{"compound": "Hf₂Zr₂NbN₅", "space_group": "I4/mmm", "system": "at 5 GPa", "method": "GGA-PBEsol", "density of states within about 0.2 eV of the Fermi level [states/eV per atom]": 0.300}
{"compound": "Ti₃VSi₃Ge", "space_group": "Pm", "system": "(010)-plane biaxial strain: +1%", "method": "GGA-PBEsol", "lattice constant a [Å]": 4.332, "lattice constant b [Å]": 3.497, "lattice constant c [Å]": 7.557, "density [g/cm³]": 5.104, "mean distance to the nearest neighbour [Å]": 2.550, "shortest distance from V to its first shell of neighbours [Å]": 2.479}
{"compound": "HfZrSe₄", "space_group": "R3̄m", "method": "GGA-PBE", "density of states within about 0.2 eV of the Fermi level [states/eV per atom]": 0.318}
{"compound": "antiperovskite Co₃SnC", "space_group": "Pm3̄m", "system": "+2.4% biaxial strain parallel to (001), zero out-of-plane strain", "method": "WC", "density of states within about 0.2 eV of the Fermi level [states/eV per atom]": 0.790, "spin polarisation near the Fermi level [%]": -23.45, "largest spin moment on one atom [μB]": 0.649, "energy relative to the unstrained cell [meV/atom]": 19.37, "mean in-plane stress, positive in tension [GPa]": 11.15}
{"compound": "Nb2TaCN2", "space_group": "I4mm", "system": "on the lattice of Nb2VCN2", "method": "r²SCAN", "density of states within about 0.2 eV of the Fermi level [states/eV per atom]": 0.407}
{"compound": "ThGeTe", "space_group": "I4/mmm", "method": "LDA", "remark": "doubtful", "density of states within about 0.2 eV of the Fermi level [states/eV per atom]": 0.163}
{"compound": "LuIn₃", "space_group": "Pm3̄m", "system": "keeping the LaIn₃ lattice", "method": "GGA-PBE", "bulk modulus [GPa]": 29}
{"compound": "InGaS₂", "space_group": "P6̄m2", "method": "GW (G₀W₀@PBE)", "theoretical band gap [eV]": 1.94}
{"compound": "RuCoRh", "space_group": "I4mm", "system": "keeping the RuCoNi lattice", "method": "GGA-PBE", "theoretical band gap [eV]": 0.00}
{"compound": "V2CO", "space_group": "R-3m", "system": "at 3 GPa", "method": "GGA-PBEsol", "volume [Å³/atom]": 8.9}
{"compound": "wurtzite ZnS", "space_group": "P63mc", "method": "r²SCAN", "volume [Å³/atom]": 19.6, "experiment": "volume = 19.81 Å³/atom (diffraction)"}
{"compound": "alpha-CuInSe₂", "method": "LDA", "volume [Å³/atom]": 24.0, "experiment": "volume = 24.30 Å³/atom (293 K, diffraction)"}